Crystal & Symmetry & Case & Method & Remark & Result & observed \\
\hline
P & No. 38 & biaxially strained by +1% in the (001) plane & r²SCAN+D3(BJ) & - & longest center-to-vertex distance in the P coordination polyhedron 2.330 Å; relative change in the (001) interplanar spacing -0.601 % & - \\
MoIr5 & Cmmm & at 8 GPa & PBEsol & - & lowest zone-center optical phonon frequency (negative if imaginary) 115.8 cm-1 & - \\
MoN2F4 & P-1 & - & r²SCAN+rVV10 & - & lowest zone-center optical phonon frequency (negative if imaginary) 31.50 cm-1 & - \\
ZrFeNiSi2 & I-4m2 & - & optPBE-vdW & - & average volume per atom 14 Å^3/atom & - \\
K$_2$Rb$_3$CsAs$_2$ & No. 156 & -2% [0001] uniaxial strain & r2SCAN & - & average volume per atom 41 Å^3/atom & - \\
TaHfCa$_2$Sb$_4$ & No. 10 & - & PBEsol & - & density of electronic states g(E) within roughly 0.2 eV on either side of the Fermi level 0.490 states/eV per atom; G$_H$ 32.63 GPa; aggregate Young's modulus Y (VRH) 83.86 GPa; ν$_{VRH}$ 0.285; longitudinal sound velocity v$_l$ (polycrystalline) 3.831 km/s; transverse elastic wave velocity in the polycrystal 2.100 km/s & - \\
TaZnAl2 & I-4m2 & - & optB86b-vdW & without LO-TO splitting & highest Γ-point phonon frequency 360 cm-1 & - \\
Sn$_2$Ir & No. 225 & - & HISS+SOC & - & average volume per atom 21 Å^3/atom & volume 21.22 Å³/atom (diffraction) \\
MoMg$_3$As$_4$ & No. 31 & - & HISS+SOC & - & average volume per atom 26 Å^3/atom & - \\
Cu$_3$Ag$_5$ & No. 123 & - & PBEsol & - & average volume per atom 15 Å^3/atom & - \\
Ga$_2$Ag$_2$STe$_3$ & No. 5 & under 3 GPa pressure & r2SCAN & - & theoretical E$_g$ 1.2 eV & - \\
PdCuZnAl & F-43m & - & LDA & - & density of electronic states g(E) within roughly 0.2 eV on either side of the Fermi level 0.267 states/eV per atom; mean Fermi velocity ⟨v$_F$⟩ 11.79 10⁵ m/s & - \\